Calculated properties

Q: What does HSE06 give for SrYIr4 (F-43m) (on the lattice of CaYIr4)?
A: The DOS near EF (about ±0.2 eV) is 0.686 states/eV per atom.

Q: What does HSE06 give for Y3CuSnSe7 (P63)?
A: The theoretical lowest direct bandgap is 1.977 eV.

Q: What does WC give for CaInVF6 (P312) (remark: doubtful: it includes the strain energy of another functional's geometry)?
A: The enthalpy of formation is -2.85 eV per atom.

Q: What does r2SCAN give for Mg₃Se₂Te (Imm2)?
A: The electron effective mass m* is 0.21 m0.

Q: What does rev-vdW-DF2 give for CsN₂ (I4/mmm) (on the lattice of CsO2)?
A: The DOS near EF (about ±0.2 eV) is 0.593 states/eV per atom and the Fermi-surface average of vF is 4.112 10⁵ m/s.

Task: estimate the PBEsol result for BaCdO₂ (R3̄m) (remark: without LO-TO splitting).
Answer: top zone-centre optical mode 408 cm^-1

Task: estimate the r2SCAN result for Sr₂PdPt (R3m).
Answer: volume per atom 33.7 Å³/atom

Task: estimate the PBEsol result for Rb₂PdH₄ (P4₂/mnm).
Answer: volume per atom 20.4 Å³/atom
Experimentally, Rb2PdH4 (P42/mnm) has a volume of 20.60 Å³/atom (diffraction).

Task: estimate the optB86b-vdW result for LaZnGa₂Al₄ (P4/mmm).
Answer: volume per atom 19.3 Å³/atom

Q: What does LDA give for VWRhNi (Pmmm)?
A: The enthalpy of formation is -0.20 eV per atom.

Task: estimate the PBEsol result for RhNiIn₂ (Fm3̄m).
Answer: bulk modulus 155 GPa

Q: What does r2SCAN+D3(BJ) give for Sc₂WN₄ (Fddd) (remark: without LO-TO splitting)?
A: The top zone-centre optical mode is 960 cm^-1.

Q: What does OFR2 give for Cu₂AgNi₃O₆ (C2/m)?
A: The total magnetic moment per atom is 0.25 μB per atom.

Q: What does r2SCAN+SOC give for ordered BeCdSe₀.₅Te₁.₅ (Amm2)?
A: The enthalpy of formation is -0.51 eV per atom.

Q: What does LDA give for Ti₂NiPt (P4mm)?
A: The volume per atom is 14.0 Å³/atom.

Task: estimate the r2SCAN result for ordered Sn₀.₈Ge₀.₂S (R3̄m).
Answer: Voigt–Reuss–Hill shear modulus 35.98 GPa, E_Hill 89.99 GPa, C11 104.5 GPa, C12 29.40 GPa, C13 45.17 GPa and C33 92.56 GPa